{"compound": "rock-salt lanthanum monosulphide", "method": "PBE", "average volume per atom [Å³ per atom]": 25.5, "expt.": "volume 24.24 Å³/atom (diffraction)"}
{"compound": "orthorhombic Hf1 Si2 Ti1", "space_group": "Pmc2_1, No. 26", "system": "+4.5% biaxial strain in the (001) plane", "method": "PET-OMat-S (machine-learned potential)", "average volume per atom [Å³ per atom]": 17.0}
{"compound": "orthorhombic S4 Sn1 W1", "space_group": "Imma, No. 74", "system": "+0.5% biaxial strain in the (001) plane", "method": "PET-OMAD-S (machine-learned potential)", "average volume per atom [Å³ per atom]": 22.3}
{"compound": "orthorhombic Ir1 Si2 Ta1", "space_group": "Pmc2_1, No. 26", "method": "PBEsol", "average volume per atom [Å³ per atom]": 14.4}
{"compound": "2H delafossite copper indium oxide", "method": "PBEsol", "average volume per atom [Å³ per atom]": 13.7, "expt.": "CuInO2 (R-3m): volume 13.60 Å³/atom (diffraction)"}
{"compound": "hexagonal C1 Li1", "space_group": "P-6m2, No. 187", "method": "MACE-MPA-0 (machine-learned potential)", "remark": "doubtful: it relaxed to a cell whose proportions differ from the given one's by over 8%", "average volume per atom [Å³ per atom]": 8.6, "expt.": "C1 Li1 (Immm): volume 11.99 Å³/atom (diffraction)"}
{"compound": "monoclinic Ag1 Cu2 Pt1", "space_group": "C2/m, No. 12", "method": "PBEsol", "average volume per atom [Å³ per atom]": 13.8}
{"compound": "Li3Fe3PdO8", "space_group": "R-3m", "method": "r²SCAN", "average volume per atom [Å³ per atom]": 9.8}
{"compound": "hcp ruthenium metal", "space_group": "P6_3/mmc, No. 194", "method": "GFN1-xTB (tight binding)", "average volume per atom [Å³ per atom]": 14.1, "expt.": "volume 13.55 Å³/atom (diffraction)"}
{"compound": "β-strontium dibromide", "space_group": "Fm-3m, No. 225", "method": "MACE-MPA-0 (machine-learned potential)", "average volume per atom [Å³ per atom]": 34.3, "expt.": "SrBr2 (P4/n): volume 32.22 Å³/atom (diffraction)"}
{"compound": "orthorhombic Au1 Pd1 Sn8", "space_group": "C222, No. 21", "system": "-2.25% biaxial strain in the (001) plane", "method": "r²SCAN", "average volume per atom [Å³ per atom]": 24.1}
{"compound": "orthorhombic S1 Se2 Sn3", "space_group": "Cmmm, No. 65", "method": "SevenNet-l3i5 (machine-learned potential)", "average volume per atom [Å³ per atom]": 26.8}